CuBr₂ (space group C2/m, No. 12) by GFN1-xTB (tight binding) (remark: doubtful: it relaxed to a cell whose proportions differ from the given one's by over 8%) -> DOS within ~0.2 eV of E_F 1.079 states/eV per atom, mean Fermi velocity ⟨v_F⟩ 1.834 10⁵ m/s
Ta2TiVC4 (space group P2/m), +1% biaxial strain in the (001) plane by DFT-PBEsol -> DOS within ~0.2 eV of E_F 0.405 states/eV per atom, strain energy per atom 3.830 meV/atom, mean biaxial stress (tension positive) 6.215 GPa
VSnS₂Se₂, 2D sheet, in the unit cell of TaSnS₂Se₂ by WC -> DOS within ~0.2 eV of E_F 0.584 states/eV per atom, spin polarization around the Fermi energy 63.57 %, highest spin magnetic moment among all atomic sites 0.846 Bohr magnetons
Ga3N2As (space group Imm2), +4.5% shear strain between [100] and [010] by r2SCAN+D3(BJ) -> DOS within ~0.2 eV of E_F 0.029 states/eV per atom
TiW (space group Cmmm, No. 65), -3% equibiaxial strain in (001), other strain components zero by WC -> DOS within ~0.2 eV of E_F 1.323 states/eV per atom, mean Fermi velocity ⟨v_F⟩ 4.313 10⁵ m/s
CdSiN2 (space group P-6m2) by r2SCAN+D3(BJ) -> DOS within ~0.2 eV of E_F 0.451 states/eV per atom, mean Fermi velocity ⟨v_F⟩ 3.955 10⁵ m/s
NbP (space group P6̄m2, No. 187), biaxial ε_∥ = +1.5%, (0001) plane by DFT-PBEsol -> DOS within ~0.2 eV of E_F 0.291 states/eV per atom, mean Fermi velocity ⟨v_F⟩ 3.298 10⁵ m/s, strain energy per atom 5.953 meV/atom, mean biaxial stress (tension positive) 4.040 GPa
MnPtSb (space group P4₂/mmc, No. 131) by DFT-r2SCAN -> DOS within ~0.2 eV of E_F 0.390 states/eV per atom, spin polarization around the Fermi energy -11.80 %, highest spin magnetic moment among all atomic sites 4.260 Bohr magnetons [experimental value: MnPtSb (F-43m): ordered moment = 4.02 μB (for Mn, XMCD sum rules)]
Sn (space group Imma, No. 74), biaxial ε_∥ = -1.5%, (001) plane by DFT-PBE -> DOS within ~0.2 eV of E_F 0.476 states/eV per atom, mean Fermi velocity ⟨v_F⟩ 12.46 10⁵ m/s, mean biaxial stress (tension positive) -1.722 GPa
TiPtSe₂Te₂, 2D sheet, uniaxially strained by +4% along a shortest lattice vector, transverse dimensions unchanged by DFT (LDA) -> DOS within ~0.2 eV of E_F 0.234 states/eV per atom
HfTaSi₂ (space group R3̄m, No. 166) by DFT-PBEsol -> DOS within ~0.2 eV of E_F 0.546 states/eV per atom, mean Fermi velocity ⟨v_F⟩ 4.661 10⁵ m/s
Mo₂ReS₆ (space group Cm, No. 8) by DFT-PBE -> DOS within ~0.2 eV of E_F 0.490 states/eV per atom